DFT results

rhombohedral Al1 As1 B1 N1 (space group R3m), at 2 GPa by PBEsol => lattice constant a 3.238 Å, unit-cell parameter c 16.19 Å, ρ 4.295 g/cc, average nearest-neighbor distance 1.785 Å, minimum first-shell coordination distance d_min of Al 1.947 Å, longest Al bond length in the first coordination shell 1.947 Å
cristobalite-type boron phosphate, +1.5% (001) biaxial strain by r2SCAN => lattice constant a 4.419 Å, unit-cell parameter c 6.606 Å, ρ 2.723 g/cc, average nearest-neighbor distance 1.475 Å, minimum first-shell coordination distance d_min of O 1.465 Å, relative change in the (001) interplanar spacing -0.831 % [experiment: BPO4 (tetragonal, I-4): a = 4.338, c = 6.651 Å (hydrothermally grown); unstrained BPO4 (high-cristobalite type, I-4): density = 2.76 g/cm³ (flotation)]
Heusler HfPd2Al (space group Fm-3m), at 8 GPa by PBEsol => lattice constant a 6.260 Å, ρ 11.33 g/cc, average nearest-neighbor distance 2.710 Å, minimum first-shell coordination distance d_min of Al 2.710 Å, longest Al bond length in the first coordination shell 2.710 Å, volumetric strain -4.084 % [experiment: HfPd2Al (L2_1, Fm-3m) at ambient pressure: a = 6.37 Å (polycrystal, powder XRD Rietveld)]
antifluorite sodium selenide (space group Fm-3m) by PBEsol => lattice constant a 6.771 Å, ρ 2.674 g/cc, average nearest-neighbor distance 2.932 Å, minimum first-shell coordination distance d_min of Na 2.932 Å, longest Na bond length in the first coordination shell 2.932 Å [experiment: a = 6.81 Å (fluorite, X-ray diffraction), density = 2.62 g/cm³ (298 K)]
zincblende gallium arsenide (space group F-43m), at 4 GPa by PBEsol => lattice constant a 5.565 Å, ρ 5.573 g/cc, average nearest-neighbor distance 2.410 Å, minimum first-shell coordination distance d_min of As 2.410 Å, longest As bond length in the first coordination shell 2.410 Å, volumetric strain -4.970 % [experiment: GaAs (cubic zinc blende, F-43m) at ambient pressure: a = 5.653 Å (XRD peak at bulk reference position); GaAs (cubic, F-43m) at ambient pressure: density = 5.32 g/cm³ (298 K)]
cubic Ga2 Li1 Rh1 (space group Fm-3m) by PBEsol => lattice constant a 5.991 Å, ρ 7.702 g/cc, average nearest-neighbor distance 2.594 Å [experiment: a = 6 Å (single crystal, 295 K, single-crystal X-ray diffraction)]
H-phase Ti2CS, at 10 GPa by PBEsol => lattice constant a 3.115 Å, unit-cell parameter c 10.99 Å, ρ 5.028 g/cc, average nearest-neighbor distance 2.192 Å, minimum first-shell coordination distance d_min of S 2.436 Å, longest S bond length in the first coordination shell 2.436 Å [experiment: Ti2CS (MAX phase, P63/mmc) at ambient pressure: a = 3.21, c = 11.22 Å; Ti2CS (P63/mmc) at ambient pressure: density = 4.6 g/cm³ (polycrystal, spark plasma sintered)]
GaAlN2 (space group R3m), at 1.5 GPa by PBEsol => lattice constant a 3.130 Å, unit-cell parameter c 15.33 Å, ρ 4.777 g/cc, average nearest-neighbor distance 1.900 Å, minimum first-shell coordination distance d_min of Al 1.884 Å, longest Al bond length in the first coordination shell 1.903 Å
MgZnTe2 (space group P-4m2) by PBEsol => lattice constant a 4.402 Å, unit-cell parameter c 6.319 Å, ρ 4.676 g/cc, average nearest-neighbor distance 2.680 Å, minimum first-shell coordination distance d_min of Te 2.650 Å, longest Te bond length in the first coordination shell 2.772 Å
wurtzite ZnS (space group P63mc), +1% biaxial strain in the (0001) plane by PBEsol => lattice constant a 3.819 Å, unit-cell parameter c 6.168 Å, ρ 4.154 g/cc, average nearest-neighbor distance 2.327 Å, minimum first-shell coordination distance d_min of S 2.327 Å, longest S bond length in the first coordination shell 2.331 Å [experiment: unstrained ZnS (wurtzite 2H, P63mc): density = 4.09 g/cm³ (X-ray density); unstrained ZnS (wurtzite, P63mc): a = 3.811, c = 6.234 Å (300 K)]
orthorhombic Al1 H1 O2 (space group Pmn2_1) by PBEsol => lattice constant a 2.841 Å, lattice parameter b 4.186 Å, unit-cell parameter c 4.703 Å, ρ 3.563 g/cc, average nearest-neighbor distance 1.361 Å [experiment: a = 2.83 Å (single crystal, 295 K, single-crystal X-ray diffraction, on the paper's own axes), density = 3.533 g/cm³ (δ)]
δ-Al3Ni2 (space group P-3m1), uniaxial strain ε = +2% along [0001] by PBEsol => lattice constant a 3.989 Å, unit-cell parameter c 4.957 Å, ρ 4.822 g/cc, average nearest-neighbor distance 2.435 Å, minimum first-shell coordination distance d_min of Ni 2.414 Å, longest Ni bond length in the first coordination shell 2.721 Å [experiment: unstrained Al3Ni2 (P-3m1): density = 4.9 g/cm³; unstrained Al3Ni2 (hexagonal, P-3m1): a = 4.036, c = 4.901 Å]
tetragonal platinum(II) sulfide by r2SCAN => lattice constant a 3.496 Å, unit-cell parameter c 6.111 Å, ρ 10.10 g/cc, average nearest-neighbor distance 2.322 Å, minimum first-shell coordination distance d_min of S 2.322 Å, longest S bond length in the first coordination shell 2.322 Å [experiment: a = 3.47, c = 6.11 Å (cooperite, 298 K, X-ray diffraction), density = 10.04 g/cm³ (cooperite, tetragonal)]
cubic antiperovskite Ca3NSb by PBEsol => lattice constant a 4.801 Å, ρ 3.841 g/cc, average nearest-neighbor distance 2.599 Å, minimum first-shell coordination distance d_min of N 2.401 Å, longest N bond length in the first coordination shell 2.401 Å [experiment: a = 4.854 Å (powder X-ray diffraction)]
rocksalt hafnium nitride (space group Fm-3m), at 6 GPa by PBEsol => lattice constant a 4.461 Å, ρ 14.40 g/cc, average nearest-neighbor distance 2.231 Å, minimum first-shell coordination distance d_min of N 2.231 Å, longest N bond length in the first coordination shell 2.231 Å, volumetric strain -1.950 % [experiment: HfN (Fm-3m) at ambient pressure: a = 4.52 Å (experimental value quoted from Structure Reports), density = 13.8 g/cm³]
cubic indium monotelluride (space group Fm-3m), at 6 GPa by PBEsol => lattice constant a 5.964 Å, ρ 7.590 g/cc, average nearest-neighbor distance 2.982 Å, minimum first-shell coordination distance d_min of In 2.982 Å, longest In bond length in the first coordination shell 2.982 Å, volumetric strain -9.123 % [experiment: InTe (Fm-3m) at ambient pressure: a = 6.177 Å (298 K); InTe (I4/mcm) at ambient pressure: density = 6.29 g/cm³ (298 K)]